Calculations on LuSe in P63/mmc with r2SCAN yield an electronic DOS in a window of about ±0.2 eV centered on the Fermi energy of 0.287 states/eV per atom.
With LDA, we obtain for VNi3AlGa in Pmm2 (at the lattice parameters of TaNi3AlGa) an electronic DOS in a window of about ±0.2 eV centered on the Fermi energy of 1.039 states/eV per atom and a largest single-site spin moment (m_max) of 0.000 Bohr magnetons.
Calculations on HfNi2Si2 in I4/mmm (uniaxially strained by +1% along [110], zero transverse strain) with PBEsol yield an electronic DOS in a window of about ±0.2 eV centered on the Fermi energy of 0.519 states/eV per atom, an energy relative to the unstrained structure of 1.065 meV atom⁻¹ and a uniaxial stress (tension positive) of 2.764 GPa.
Calculations on Hf2Pt3Cu3 in Pmmm (4.5 GPa) with PBEsol yield an electronic DOS in a window of about ±0.2 eV centered on the Fermi energy of 0.701 states/eV per atom.
Calculations on V2Ir3Zn in P4/mmm (1.5 GPa) with PBEsol+SOC yield an electronic DOS in a window of about ±0.2 eV centered on the Fermi energy of 0.924 states/eV per atom.
With PBEsol+SOC, we obtain for NpAu2Ge2 in I4/mmm (remark: not the ground state) an electronic DOS in a window of about ±0.2 eV centered on the Fermi energy of 1.537 states/eV per atom, a largest single-site spin moment (m_max) of 3.495 Bohr magnetons and a largest orbital moment magnitude on any atom of 3.795 Bohr magnetons.
With r2SCAN, we obtain for Ir4In3Pb3 in P2/m an electronic DOS in a window of about ±0.2 eV centered on the Fermi energy of 0.384 states/eV per atom, a G_Hill of 33.81 GPa, a VRH-averaged elastic modulus E of 93.27 GPa, an isotropic Poisson ratio (VRH) of 0.379, a longitudinal wave velocity of the polycrystalline aggregate of 3.535 km s⁻¹ and an isotropic aggregate V_S of 1.558 km s⁻¹.
Calculations on Ti3MoRu3Co in P4mm ((100) plane strained biaxially by +3%) with HSE06 yield an electronic DOS in a window of about ±0.2 eV centered on the Fermi energy of 0.273 states/eV per atom, a spin polarization around the Fermi energy of 12.18 % and a largest single-site spin moment (m_max) of 2.023 Bohr magnetons.
Calculations on Sr2IrPt3Tl4 in P-4m2 with r²SCAN+SOC yield an electronic DOS in a window of about ±0.2 eV centered on the Fermi energy of 0.446 states/eV per atom.
With LDA, we obtain for Sr3PtAl2InSb2 in Amm2 an electronic DOS in a window of about ±0.2 eV centered on the Fermi energy of 0.318 states/eV per atom.
With r²SCAN+rVV10, we obtain for HfZrSnTe6 in P3m1 (+1.6% biaxial strain in the (11-20) plane, other dimensions held) an electronic DOS in a window of about ±0.2 eV centered on the Fermi energy of 0.196 states/eV per atom, an energy relative to the unstrained structure of 2.835 meV atom⁻¹ and a direction-averaged in-plane stress σ_ip (positive for tension) of 0.913 GPa.
Calculations on NbCo4Al3 in P4/mmm with HSE06 yield an electronic DOS in a window of about ±0.2 eV centered on the Fermi energy of 0.244 states/eV per atom.
With MGGAC, we obtain for FeNi3S4 in P-43m (remark: doubtful) an electronic DOS in a window of about ±0.2 eV centered on the Fermi energy of 0.472 states/eV per atom and a largest single-site spin moment (m_max) of 2.431 Bohr magnetons.
Calculations on LiMgLa2Ru2Si4 in C222 (-1.5% biaxial strain in the (001) plane) with HSE06 yield an electronic DOS in a window of about ±0.2 eV centered on the Fermi energy of 0.522 states/eV per atom, an energy relative to the unstrained structure of 4.889 meV atom⁻¹ and a direction-averaged in-plane stress σ_ip (positive for tension) of -2.915 GPa.
With LDA, we obtain for Zr2SiC in P63/mmc an electronic DOS in a window of about ±0.2 eV centered on the Fermi energy of 0.369 states/eV per atom.
With WC, we obtain for HfRh in P4/mmm (at the lattice parameters of NbRh) an electronic DOS in a window of about ±0.2 eV centered on the Fermi energy of 0.850 states/eV per atom and an average Fermi velocity of 6.151 10⁵ m/s.
With PBEsol+SOC, we obtain for DyRu2Si2 in I4/mmm an electronic DOS in a window of about ±0.2 eV centered on the Fermi energy of 1.653 states/eV per atom, a largest single-site spin moment (m_max) of 4.590 Bohr magnetons and a largest orbital moment magnitude on any atom of 2.631 Bohr magnetons. In the lab, DyRu2Si2 (I4/mmm) shows an ordered moment of 10 μB (for Dy, 1.6 K, neutron diffraction).
Calculations on TiNb3CN3 in P3m1 ((0001) plane strained biaxially by +1.6%) with r²SCAN+rVV10 yield an electronic DOS in a window of about ±0.2 eV centered on the Fermi energy of 0.414 states/eV per atom.
With PBEsol, we obtain for ordered AuMg0.5Zn0.5 in P4/mmm (at the lattice parameters of Au2AgZn) an electronic DOS in a window of about ±0.2 eV centered on the Fermi energy of 0.247 states/eV per atom and an average Fermi velocity of 10.67 10⁵ m/s.
With AM05, we obtain for Pt2Mo-type VNi2 in Immm an electronic DOS in a window of about ±0.2 eV centered on the Fermi energy of 0.834 states/eV per atom and an average Fermi velocity of 3.526 10⁵ m/s.
With LDA, we obtain for RhPtNiGa in F-43m (+1.5% biaxial strain in the (110) plane) an electronic DOS in a window of about ±0.2 eV centered on the Fermi energy of 1.216 states/eV per atom, an average Fermi velocity of 1.865 10⁵ m/s, a spin polarization around the Fermi energy of -50.18 %, a largest single-site spin moment (m_max) of 0.490 Bohr magnetons, a spin-orbit-induced magnetic anisotropy energy (positive for an easy axis) of 0.012 meV atom⁻¹ and a MCA energy density (+ easy axis, − easy plane) of 0.153 MJ/m³.
With r2SCAN, we obtain for Ni3Te4 in R-3m an electronic DOS in a window of about ±0.2 eV centered on the Fermi energy of 0.674 states/eV per atom.
Calculations on Mn2AlAu in P4/mmm with LDA yield an electronic DOS in a window of about ±0.2 eV centered on the Fermi energy of 0.920 states/eV per atom, an average Fermi velocity of 2.510 10⁵ m/s, a spin polarization around the Fermi energy of 4.02 %, a largest single-site spin moment (m_max) of 2.474 Bohr magnetons and an atomic orbital magnetic moment (most magnetic element) of 0.040 Bohr magnetons.
With HSE06, we obtain for Au3Pd4 in I4/mmm an electronic DOS in a window of about ±0.2 eV centered on the Fermi energy of 0.647 states/eV per atom.